Calculated properties

Formula & Space group & Case & Method & Remark & Result & experiment \\
\hline
Nb$_{2}$CN & R$\bar{3}$m, no. 166 & +1.2% biaxial strain in the (0001) plane & LDA & - & cell length a 3.147 Å; lattice constant c 30.07 Å; ρ$_{calc}$ 8.187 g cm⁻³; mean nearest-neighbor separation 2.197 Å; shortest center-to-vertex distance in the Nb coordination polyhedron 2.189 Å; first-shell Nb bond distance (max.) 2.222 Å & - \\
Ge4SSeTe2 & Pm & at 4.5 GPa & rev-vdW-DF2 & doubtful & cell length a 4.237 Å; unit-cell edge length b 3.919 Å; first-shell Te bond distance (max.) 2.801 Å & - \\
Sc2YBN4 & P3m1 & at 8 GPa & PBEsol & - & cell length a 3.369 Å; lattice constant c 10.24 Å; ρ$_{calc}$ 4.051 g cm⁻³; mean nearest-neighbor separation 1.892 Å; average distance from the Y site to its 4 nearest neighbors 2.155 Å & - \\
Sc$_{5}$AlN$_{6}$ (scandium aluminum nitride) & C2/m, no. 12 & +0.8% biaxial strain in the (001) plane & PBE & - & cell length a 16.44 Å; unit-cell edge length b 3.169 Å; lattice constant c 5.444 Å; ρ$_{calc}$ 4.173 g cm⁻³; mean nearest-neighbor separation 2.200 Å; shortest center-to-vertex distance in the Sc coordination polyhedron 2.207 Å & - \\
Zn$_{2}$GeHfO$_{6}$ & R3, no. 146 & +0.8% biaxial strain in the (0001) plane & PBEsol & - & cell length a 5.215 Å; lattice constant c 13.69 Å; ρ$_{calc}$ 7.386 g cm⁻³; mean nearest-neighbor separation 1.957 Å; shortest center-to-vertex distance in the Zn coordination polyhedron 2.004 Å; first-shell Zn bond distance (max.) 2.248 Å & - \\
Ti$_{4}$ZnSnN$_{2}$ (titanium zinc tin nitride) & P$\bar{6}$m2, no. 187 & +1% biaxial strain in the (0001) plane & LDA & - & cell length a 3.049 Å; lattice constant c 13.11 Å; ρ$_{calc}$ 6.351 g cm⁻³; mean nearest-neighbor separation 2.251 Å; shortest center-to-vertex distance in the N coordination polyhedron 2.055 Å; first-shell N bond distance (max.) 2.079 Å & - \\
W$_{2}$MoSi$_{6}$ (tungsten molybdenum silicide) & C222, no. 21 & - & PBEsol & - & cell length a 4.576 Å; unit-cell edge length b 7.933 Å; lattice constant c 6.594 Å; ρ$_{calc}$ 8.771 g cm⁻³; mean nearest-neighbor separation 2.556 Å; shortest center-to-vertex distance in the W coordination polyhedron 2.571 Å & - \\
NbWO$_{5}$ (niobium tungsten oxide) & I4mm, no. 107 & at 8 GPa & PBE & - & cell length a 5.259 Å; lattice constant c 8.915 Å; ρ$_{calc}$ 4.806 g cm⁻³; mean nearest-neighbor separation 1.856 Å; average distance from the Nb site to its 5 nearest neighbors 1.912 Å & - \\
Zr-W-Mo compound ZrW$_{2}$Mo & P2/m, no. 10 & at 5 GPa & PBE & - & cell length a 2.817 Å; unit-cell edge length b 4.558 Å; lattice constant c 5.305 Å; ρ$_{calc}$ 13.77 g cm⁻³; mean nearest-neighbor separation 2.746 Å; shortest center-to-vertex distance in the Zr coordination polyhedron 2.762 Å & - \\
WReSe$_{2}$Te$_{2}$ & P3m1, no. 156 & - & PBE+D3(BJ) & - & cell length a 3.367 Å; lattice constant c 13.28 Å; ρ$_{calc}$ 9.978 g cm⁻³; mean nearest-neighbor separation 2.592 Å & - \\
SnGeO$_{4}$ & I$\bar{4}$m2, no. 119 & +2.4% uniaxial strain along [001] & PBE & - & cell length a 3.889 Å; lattice constant c 10.05 Å; ρ$_{calc}$ 5.578 g cm⁻³; mean nearest-neighbor separation 1.953 Å; shortest center-to-vertex distance in the Ge coordination polyhedron 1.905 Å; first-shell Ge bond distance (max.) 1.982 Å & - \\
YTaO$_{4}$ (yttrium tantalum oxide) & P$\bar{4}$m2, no. 115 & at 6 GPa & PBE & - & cell length a 3.560 Å; lattice constant c 5.343 Å; ρ$_{calc}$ 8.186 g cm⁻³; mean nearest-neighbor separation 2.099 Å; shortest center-to-vertex distance in the O coordination polyhedron 2.025 Å; first-shell O bond distance (max.) 2.559 Å & YTaO4 (phase not stated) at ambient pressure: density = 7.5 g/cm³ (Nb-activated phosphor) \\
GeHg$_{2}$SnO$_{5}$ & P3m1, no. 156 & at 4.5 GPa & r2SCAN+D3(BJ) & - & cell length a 3.031 Å; lattice constant c 15.18 Å; ρ$_{calc}$ 9.247 g cm⁻³; mean nearest-neighbor separation 2.135 Å; shortest center-to-vertex distance in the O coordination polyhedron 1.962 Å; first-shell O bond distance (max.) 2.397 Å & - \\
Co4HfZrSi4 & C2/m & +2% uniaxial strain along [100] & PBEsol & - & cell length a 10.45 Å; unit-cell edge length b 3.677 Å; lattice constant c 7.379 Å; ρ$_{calc}$ 7.785 g cm⁻³; mean nearest-neighbor separation 2.343 Å; shortest center-to-vertex distance in the Co coordination polyhedron 2.214 Å & - \\
Ag2Cu3NiSn2 & Pm & - & PBE & - & cell length a 5.025 Å; unit-cell edge length b 4.460 Å; lattice constant c 5.696 Å; ρ$_{calc}$ 9.145 g cm⁻³; mean nearest-neighbor separation 2.658 Å; conventional-cell β 92.27 degrees & - \\
CSi$_{5}$N$_{8}$ & I$\bar{4}$, no. 82 & -1% uniaxial strain along [001] & PBEsol & - & cell length a 6.390 Å; lattice constant c 6.102 Å; ρ$_{calc}$ 3.525 g cm⁻³; mean nearest-neighbor separation 1.644 Å; shortest center-to-vertex distance in the C coordination polyhedron 1.528 Å; first-shell C bond distance (max.) 1.528 Å & - \\
KSn2Cl5 & I4/mcm & at 4 GPa & PBE & - & cell length a 7.735 Å; lattice constant c 13.06 Å; ρ$_{calc}$ 3.858 g cm⁻³; mean nearest-neighbor separation 2.771 Å; shortest center-to-vertex distance in the K coordination polyhedron 3.228 Å; first-shell K bond distance (max.) 3.264 Å & - \\
GeSnSTe & P4/mmm & at 1 GPa & r2SCAN & - & cell length a 4.120 Å; lattice constant c 6.000 Å; ρ$_{calc}$ 5.722 g cm⁻³; mean nearest-neighbor separation 2.913 Å; shortest center-to-vertex distance in the Te coordination polyhedron 2.913 Å; first-shell Te bond distance (max.) 3.000 Å & - \\
V-Pd-Ga compound V$_{6}$Pd$_{7}$Ga$_{16}$ & Fm$\bar{3}$m, no. 225 & - & PBE & - & cell length a 12.27 Å & - \\
Sc$_{2}$Y$_{2}$AlN$_{5}$ (scandium yttrium aluminum nitride) & R3m, no. 160 & +1.5% biaxial strain in the (0001) plane & PBEsol & - & cell length a 3.280 Å; lattice constant c 39.00 Å; ρ$_{calc}$ 5.000 g cm⁻³; mean nearest-neighbor separation 2.271 Å; shortest center-to-vertex distance in the N coordination polyhedron 2.188 Å; first-shell N bond distance (max.) 2.379 Å & - \\
ScZnTlC2 & P-4m2 & - & PBE & - & cell length a 3.921 Å; lattice constant c 5.561 Å; ρ$_{calc}$ 6.579 g cm⁻³; mean nearest-neighbor separation 2.298 Å & - \\
CdSiAsCl & P3m1, no. 156 & at 6 GPa & rev-vdW-DF2 & - & cell length a 3.965 Å; lattice constant c 13.29 Å; ρ$_{calc}$ 4.604 g cm⁻³; mean nearest-neighbor separation 2.456 Å; shortest center-to-vertex distance in the Cl coordination polyhedron 2.293 Å; first-shell Cl bond distance (max.) 2.680 Å & - \\
Hf$_{2}$ZrNbN$_{4}$ (hafnium zirconium niobium nitride) & P2/m, no. 10 & -2.4% biaxial strain in the (001) plane & PBE & - & cell length a 5.397 Å; unit-cell edge length b 3.115 Å; lattice constant c 5.657 Å; ρ$_{calc}$ 11.00 g cm⁻³; mean nearest-neighbor separation 2.225 Å; shortest center-to-vertex distance in the Hf coordination polyhedron 2.207 Å & - \\
ScAl$_{3}$C$_{3}$ (scandium aluminum carbide) & P6$_{3}$/mmc, no. 194 & - & PBEsol & - & cell length a 3.345 Å; lattice constant c 16.64 Å; ρ$_{calc}$ 3.335 g cm⁻³; mean nearest-neighbor separation 2.060 Å & a = 3.355, c = 16.776 Å (diffraction) \\
Ti$_{4}$H$_{5}$ (titanium hydride) & P$\bar{4}$2m, no. 111 & -1.5% biaxial strain in the (001) plane & PBE & - & cell length a 4.177 Å; lattice constant c 4.635 Å; ρ$_{calc}$ 4.035 g cm⁻³; mean nearest-neighbor separation 1.877 Å; shortest center-to-vertex distance in the Ti coordination polyhedron 1.868 Å; first-shell Ti bond distance (max.) 1.914 Å & - \\
KCo3F7 & C2/c & - & PBE+U & - & cell length a 13.07 Å; unit-cell edge length b 7.486 Å; lattice constant c 7.130 Å; conventional-cell β 122.7 degrees & - \\
Ta$_{2}$W$_{2}$Ge$_{3}$Si$_{5}$ & Pm, no. 6 & +1.2% uniaxial strain along [001] & r2SCAN & - & cell length a 4.654 Å; unit-cell edge length b 4.638 Å; lattice constant c 8.156 Å; ρ$_{calc}$ 10.26 g cm⁻³; mean nearest-neighbor separation 2.665 Å; shortest center-to-vertex distance in the Ge coordination polyhedron 2.669 Å & - \\
AlB5P6 & P-62m & at 6 GPa & PBE+D3(BJ) & - & cell length a 5.710 Å; lattice constant c 6.026 Å; ρ$_{calc}$ 2.605 g cm⁻³; mean nearest-neighbor separation 1.876 Å; shortest center-to-vertex distance in the P coordination polyhedron 1.788 Å; first-shell P bond distance (max.) 1.905 Å & - \\
In2GaP2As & P3m1 & - & PBE & - & cell length a 4.163 Å; lattice constant c 10.20 Å; ρ$_{calc}$ 4.732 g cm⁻³; mean nearest-neighbor separation 2.497 Å & - \\
ordered In$_{0.25}$Ga$_{0.25}$Al$_{0.5}$P & R3m, no. 160 & -3% equibiaxial strain in (0001) & PBEsol & - & cell length a 3.814 Å; lattice constant c 39.27 Å; ρ$_{calc}$ 3.649 g cm⁻³; mean nearest-neighbor separation 2.359 Å; shortest center-to-vertex distance in the Al coordination polyhedron 2.345 Å; first-shell Al bond distance (max.) 2.363 Å & - \\
matlockite-type BiOCl & - & - & PBE+D3(BJ) & - & cell length a 3.907 Å; lattice constant c 7.328 Å; ρ$_{calc}$ 7.730 g cm⁻³; mean nearest-neighbor separation 2.576 Å; shortest center-to-vertex distance in the O coordination polyhedron 2.331 Å; first-shell O bond distance (max.) 2.331 Å & a = 3.887, c = 7.354 Å (single crystal, single-crystal X-ray diffraction), density = 7.72 g/cm³ (tetragonal, 298 K) \\
Hf2Zr4C3N3 & C2/m & -1.2% biaxial strain in the (100) plane & PBE & - & cell length a 10.42 Å; unit-cell edge length b 4.573 Å; lattice constant c 6.484 Å; ρ$_{calc}$ 9.045 g cm⁻³; mean nearest-neighbor separation 2.276 Å; shortest center-to-vertex distance in the Zr coordination polyhedron 2.287 Å & - \\